Task: estimate the PBEsol result for Mn₅Fe₂Ni₇ (#123).
Answer: volume 11.6 Å³/atom

Task: estimate the HSE06 result for Cd4Hg2SeSTe4 (C222) (-0.5% biaxial strain in the (001) plane).
Answer: volume 32.4 Å³/atom

Q: What does PET-MAD-S 1.6 (machine-learned potential) give for NaLiBeGeSe₄ (#82) (uniaxial strain ε = +1% along [001])?
A: The volume is 23.2 Å³/atom.

Q: What does PET-OMat-S (machine-learned potential) give for Hf₂PtNiSi₄ (#6) ((001)-plane biaxial strain: -0.75%)?
A: The volume is 14.9 Å³/atom.

Task: estimate the rev-vdW-DF2 result for Sb₂Ga₂SSe₅ (#164) (uniaxial strain ε = -0.5% along [112̄0]).
Answer: volume 24.0 Å³/atom

Q: What does PBEsol give for Y₅SbBi₄ (#87)?
A: The volume is 30.0 Å³/atom.

Q: What does r2SCAN give for La₄FeCuCo₂Ge₈ (#8) (under 5 GPa pressure)?
A: The volume is 18.6 Å³/atom.

Experiment gives unstrained CsIO3 (R3m) a volume of 20.37 Å³/atom (296 K, diffraction).
Task: estimate the PBEsol result for CsIO3 (R3m) (-1.6% biaxial strain in the (0001) plane).
Answer: volume 19.2 Å³/atom